Simulation summary

Formula & Space group & Case & Theory & Remark & Result & measured \\
\hline
MnIr6Zn5C3 & Pmma & - & DFT (PBE) & - & volume per atom 12.6 Å3/atom & - \\
CuPt-ordered InGaSb$_{2}$ & - & biaxially strained by -1% in the (0001) plane & DFT-LDA & - & energy relative to the unstrained structure 2.028 meV per atom; average in-plane stress (tensile positive) -1.083 GPa & - \\
Ti3NbCo8 & R3m & - & r2SCAN meta-GGA & doubtful: it includes the strain energy of another functional's geometry & formation energy from the elements -0.11 eV atom⁻¹ & - \\
NbWTa$_{2}$S$_{3}$Te$_{3}$Se$_{2}$ & P3m1 & - & r2SCAN meta-GGA & - & mean density of states in a window of roughly ±0.4 eV centred on E$_{F}$ 0.588 states/eV per atom & - \\
InGaAs$_{2}$ & Cm & +2.4% strain applied along the [010] axis & DFT (PBEsol) & - & volume per atom 25.6 Å3/atom & - \\
Cs$_{2}$SnI$_{6}$ double perovskite & - & biaxially strained by -3% in the (001) plane & DFT (PBEsol) & - & mass per unit volume 5.075 g/cc; average nearest-neighbor distance 3.109 Å; shortest Cs nearest-neighbour distance 3.964 Å; longest Cs–neighbour distance in the first coordination sphere 4.094 Å; out-of-plane strain normal to (001) 3.289 % & - \\
LuCoGa5 & P4/mmm & - & MACE-MPA-0 (machine-learned potential) & - & formation energy from the elements -0.46 eV atom⁻¹ & - \\
cubic CsPbBr$_{3}$ & - & 0.5 GPa & GW (G0W0 from PBE) & - & theoretical smallest direct gap 2.616 eV & - \\
InSc$_{3}$N$_{4}$ & C2/m & - & DFT (PBEsol) & - & volume per atom 11.5 Å3/atom & - \\
Co$_{2}$TaO$_{4}$ & Imma & - & PET-OMat-S (machine-learned potential) & - & volume per atom 11.6 Å3/atom & - \\
ZrSiSe$_{4}$ & Cmmm & - & DFT-LDA & - & volume per atom 22.6 Å3/atom & - \\
FePtNi$_{6}$ & P4/mmm & [100]–[001] shear strain: +3.38% & PET-OMat-S (machine-learned potential) & - & energy relative to the unstrained structure 4.979 meV per atom; tangential stress 4.094 GPa & - \\
B2 CoAl & Pm-3m & at 9 GPa & DFT (PBEsol) & - & volume per atom 10.9 Å3/atom & - \\
Ga$_{3}$AlN$_{4}$ & P3m1 & -1% strain applied along the [0001] axis & GW (G0W0 from PBE) & - & theoretical energy gap 3.46 eV & Ga3AlN4 (alloy, P63mc): band gap = 3.95 eV (film, 106 nm, 300 K, spectroscopic ellipsometry) \\
In$_{6}$N$_{5}$P & Cm & - & MACE-MPA-0 (machine-learned potential) & - & minimum optical phonon frequency ω$_{min}$ at the Γ point (imaginary modes negative) 60.11 cm-1 & - \\
SnSiO$_{4}$ & C222$_{1}$ & - & MACE-MPA-0 (machine-learned potential) & - & G$_{VRH}$ 19.84 GPa; Young's modulus (Voigt–Reuss–Hill average) 44.29 GPa & - \\
L12 Ni$_{3}$Ge & - & - & DFT (PBE) & - & ν$_{H}$ 0.304; polycrystalline longitudinal sound velocity 5.860 km s⁻¹; speed of sound (shear waves, polycrystal) 3.110 km s⁻¹; elastic Debye temperature θ$_{D}$ 459.2 K & - \\
Mg$_{3}$Sn$_{2}$O$_{5}$ & Immm & - & DFT (PBE) & - & minimum optical phonon frequency ω$_{min}$ at the Γ point (imaginary modes negative) -56.43 cm-1 & - \\
GeSi$_{2}$ & Cm & - & optB86b-vdW & - & theoretical smallest direct gap 0.602 eV & - \\
Rb$_{2}$CdSe$_{2}$O$_{6}$ & R$\bar{3}$m & - & r2SCAN meta-GGA & - & electron effective mass 0.66 m₀ & - \\
CrNO$_{4}$ & Cmcm & - & DFT (PBEsol) & - & magnetic moment 0.17 Bohr magnetons per atom & - \\
In4Se3S & P3m1 & - & PBE0 & - & theoretical smallest direct gap 1.769 eV & - \\
TaNbN$_{2}$ & Imm2 & +2% strain applied along the [001] axis & MACE-MPA-0 (machine-learned potential) & - & energy relative to the unstrained structure 6.927 meV per atom; axial stress under uniaxial loading (tensile positive) 10.14 GPa & - \\
Ga2TeS & R-3m & - & vdW-DF-cx & - & electronic density of states at the Fermi level N(E$_{F}$) 0.443 states/eV per atom; average Fermi velocity 9.087 10⁵ m/s & - \\